[PBEsol] Au4Sc (I4/m): cell volume per atom = 17.2 Å³ per atom
[r²SCAN] RhIr2Ta3Zr6 (Cmmm), +1.5% biaxial strain in the (100) plane (remark: without LO-TO splitting): highest phonon wavenumber at q = 0 (without LO–TO splitting) = 209 cm⁻¹
[GW (G₀W₀@r2SCAN)] LaYO3 (P-3m1): calculated E_gap = 5.53 eV
[LDA] CuNiIr (P3m1), on the lattice of CoNiCu: magnetization M = 0.00 μB per atom
[SCAN+rVV10] SiC (silicon carbide) (Cmmm), +1.6% biaxial strain in the (001) plane: E_strain = 6.461 meV atom⁻¹, avg. in-plane stress (+ = tension) = 4.465 GPa
[r²SCAN] Ga2Se2Te (I41md), +1.5% biaxial strain in the (100) plane: calculated E_gap = 2.08 eV
[LAK] Ru2GaV (P4/mmm): density of states N(E) averaged over approximately EF ± 0.2 eV = 0.312 states/eV per atom, average band velocity magnitude at EF = 3.695 10⁵ m/s
[SevenNet-l3i5 (machine-learned potential)] Cd5SSe3Te (R3m): elastic constant C44 = 11.77 GPa, VRH Poisson's ratio = 0.358, polycrystalline longitudinal sound velocity = 3.409 km s⁻¹, polycrystalline transverse sound velocity = 1.605 km s⁻¹, ΘD (elastic) = 172.4 K
[BEEF-vdW] PbLu2I2 (R-3m), -1.5% biaxial strain in the (0001) plane: cell volume per atom = 36.3 Å³ per atom
[r²SCAN] Rb4OBrI (I4mm) (remark: doubtful): orientationally averaged electronic relative permittivity εr,∞ = 2.668, n∞ (orientational average) = 1.633
[r²SCAN] ilmenite-type LiNbO3 (R-3), -1% biaxial strain in the (11-20) plane (remark: without LO-TO splitting): highest phonon wavenumber at q = 0 (without LO–TO splitting) = 791 cm⁻¹ [expt.: unstrained LiNbO3 (R-3): highest zone-centre phonon 738 cm⁻¹ (powder, Raman scattering)]
[r²SCAN] CdSnAsSb (R3m), +1.5% uniaxial strain along [0001]: mean transverse strain ε_trans = -0.250 %
[PBEsol] CuScMg2 (I4/mmm): ΔEf = -0.13 eV per atom
[PET-OMat-S (machine-learned potential)] Ti2PdZn (I4/mmm): cell volume per atom = 15.7 Å³ per atom
[SevenNet-0+D3(BJ) (machine-learned potential)] KCsH2I4 (I422) (remark: without LO-TO splitting): highest phonon wavenumber at q = 0 (without LO–TO splitting) = 658 cm⁻¹
[MACE-MPA-0 (machine-learned potential)] Cu9Au2Pt (P-3m1): elastic constant C44 = 44.41 GPa, VRH Poisson's ratio = 0.340, polycrystalline longitudinal sound velocity = 4.196 km s⁻¹, polycrystalline transverse sound velocity = 2.064 km s⁻¹, ΘD (elastic) = 290.6 K
[PET-OMAD-S (machine-learned potential)] HfTe4 (P4/mcc): cell volume per atom = 30.7 Å³ per atom
[LDA] AlIn2PSb2 (Cm): ΔEf = -0.16 eV per atom
[PBEsol] TaLaCa2O6 (R-3), at 5 GPa: static dielectric constant ε0 = 29.0 [expt.: Ca(La0.5Ta0.5)O3 (alloy, perovskite, P21/c) at ambient pressure: static permittivity 23 (ceramic, microwave frequency)]
[PBEsol] GaInBP3 (Imm2): lowest q = 0 optical phonon frequency ν_opt (minus sign if imaginary) = 66.52 cm⁻¹, isotropic average of the lattice thermal conductivity tensor at 300 K = 23.54 W/m·K, direction-averaged lattice contribution to the thermal conductivity at 300 K with every element isotopically pure = 23.94 W/m·K
[optPBE-vdW] TiTaNi2Al4 (Pmm2), -3% uniaxial strain along [001]: density of states N(E) averaged over approximately EF ± 0.2 eV = 0.833 states/eV per atom, E_strain = 7.565 meV atom⁻¹, σ (uniaxial, tension positive) = -4.889 GPa
[PBEsol] NbTaNa2O6 (Imm2): cell volume per atom = 12.3 Å³ per atom
[N12] HgWO4 (mercury tungstate) (I41/a): electron effective mass = 0.57 mₑ
[HSE06] W4NbTa3 (P4/mmm) (remark: without LO-TO splitting): highest phonon wavenumber at q = 0 (without LO–TO splitting) = 248 cm⁻¹